Simulation summary

MoCrB8 (space group #10) | r2SCAN | magnetic moment per atom 0.00 Bohr magnetons per atom
BaZnMnN2 (space group #129) | r2SCAN | magnetic moment per atom 0.00 Bohr magnetons per atom
V2F5 (space group #15) | r2SCAN+U | magnetic moment per atom 0.71 Bohr magnetons per atom
ThCl2F2 (space group #71) | r2SCAN+rVV10 | magnetic moment per atom 0.00 Bohr magnetons per atom
Hf2ZnAl3 (space group #166) | r2SCAN | magnetic moment per atom 0.00 Bohr magnetons per atom
LiCaAlN2 (space group #14) | r2SCAN | magnetic moment per atom 0.00 Bohr magnetons per atom
Gd2Ru3Os2Ga9 (space group #107) | r2SCAN | magnetic moment per atom 0.00 Bohr magnetons per atom
TiCuH (space group P4/nmm) | r2SCAN | magnetic moment per atom 0.00 Bohr magnetons per atom
cubic perovskite SrFeO3 | r2SCAN+U | magnetic moment per atom 0.80 Bohr magnetons per atom [lab value: saturation moment per atom = 0.7 μB (in a saturating field, 4 K, pulsed-field magnetization along [111])]
La3AgCd3Sn2 (space group P-62m) | r2SCAN | magnetic moment per atom 0.00 Bohr magnetons per atom
MnTe2 (space group #164) | HSE06 | magnetic moment per atom 1.03 Bohr magnetons per atom
Th6RuSi2 (space group #140) | r2SCAN | magnetic moment per atom 0.00 Bohr magnetons per atom
ScFe12 (space group I4/mmm) | r2SCAN | magnetic moment per atom 2.33 Bohr magnetons per atom
CaB2O4 (space group C2) | r2SCAN | magnetic moment per atom 0.00 Bohr magnetons per atom
SrHgBr4 (space group #88) | r2SCAN+rVV10 | magnetic moment per atom 0.00 Bohr magnetons per atom
LiNbO3 (space group #11) | r2SCAN+rVV10 | magnetic moment per atom 0.00 Bohr magnetons per atom
Cu4Mn3O8 (space group #10) | r2SCAN | magnetic moment per atom 0.60 Bohr magnetons per atom
HgPdF6 (space group #148) | r2SCAN | magnetic moment per atom 0.00 Bohr magnetons per atom
ScTaCo6B4 (space group #191) | r2SCAN | magnetic moment per atom 0.00 Bohr magnetons per atom
CoMnPN3 (space group #8) | r2SCAN+rVV10 | magnetic moment per atom 0.00 Bohr magnetons per atom
Li2MnSn3O8 (space group P21/c) | r2SCAN+U | magnetic moment per atom 0.00 Bohr magnetons per atom
Ga3AlN4 (space group Pm) | r2SCAN | magnetic moment per atom 0.00 Bohr magnetons per atom
CaIn2P2 (space group P63/mmc) | PBE | magnetic moment per atom 0.00 Bohr magnetons per atom
scheelite-type RbReO4 | optB86b-vdW | magnetic moment per atom 0.00 Bohr magnetons per atom